{"compound": "rhombohedral ordered Ge0.4Sn0.6", "space_group": "R-3m", "method": "DFT-PBE", "atomic volume [Å3/atom]": 31}
{"compound": "monoclinic ZrBr4", "space_group": "P2/c", "method": "r²SCAN+D3(BJ)", "atomic volume [Å3/atom]": 33}
{"compound": "rhombohedral KCrSe2", "space_group": "R-3m", "system": "(0001) in-plane biaxial strain of +0.5%", "method": "DFT-PBE", "atomic volume [Å3/atom]": 24}
{"compound": "TaNbTi2Al12", "space_group": "Pmmm", "method": "DFT-r2SCAN", "atomic volume [Å3/atom]": 16}
{"compound": "monoclinic Ti2Sn2S5Se3", "space_group": "Pm", "system": "uniaxial strain ε = -1.6% along [100]", "method": "rev-vdW-DF2", "atomic volume [Å3/atom]": 22}
{"compound": "trigonal SnSi5C6", "space_group": "P3m1", "system": "uniaxial strain ε = +1.5% along [0001]", "method": "DFT-PBEsol", "atomic volume [Å3/atom]": 11}
{"compound": "trigonal TlAlPAs", "space_group": "P3m1", "method": "DFT-PBEsol", "atomic volume [Å3/atom]": 25}
{"compound": "GdFeO3-type YVO3", "system": "relaxed from Pnma", "method": "PET-OMat-S (machine-learned potential)", "atomic volume [Å3/atom]": 12, "experiment": "volume = 11.14 Å³/atom (diffraction)"}
{"compound": "CdZnSeTe", "space_group": "P3m1", "system": "-0.5% biaxial strain in the (0001) plane", "method": "Stillinger-Weber (force field)", "atomic volume [Å3/atom]": 28}
{"compound": "trigonal W2MoCrN4", "space_group": "P3m1", "system": "(10-10) in-plane biaxial strain of -1%", "method": "DFT-PBE", "remark": "doubtful", "atomic volume [Å3/atom]": 10}
{"compound": "tetragonal BaTiO3", "space_group": "P4mm", "system": "-1% biaxial strain in the (110) plane", "method": "rigid-ion Morse (force field)", "remark": "doubtful", "atomic volume [Å3/atom]": 13, "experiment": "unstrained BaTiO3 (P4mm): volume = 12.86 Å³/atom (diffraction)"}
{"compound": "A-La2O3", "system": "(0001) in-plane biaxial strain of -2.4%", "method": "DFT-PBEsol", "atomic volume [Å3/atom]": 16, "experiment": "unstrained La2O3 (Ia-3): volume = 18.62 Å³/atom (diffraction)"}
{"compound": "Gd2S2Te", "space_group": "I4/mmm", "system": "at 2 GPa", "method": "DFT-PBEsol", "atomic volume [Å3/atom]": 25}
{"compound": "CO2", "space_group": "Fd-3m", "method": "DFT-PBEsol", "atomic volume [Å3/atom]": 10, "experiment": "CO2 (Pa-3): volume = 14.82 Å³/atom (150 K, diffraction)"}
{"compound": "hcp Cd", "space_group": "P63/mmc", "method": "DFT-PBE", "atomic volume [Å3/atom]": 23, "experiment": "volume = 21.59 Å³/atom (diffraction)"}
{"compound": "orthorhombic BaGe", "space_group": "Cmcm", "method": "DFT-PBE", "atomic volume [Å3/atom]": 34, "experiment": "volume = 32.45 Å³/atom (diffraction)"}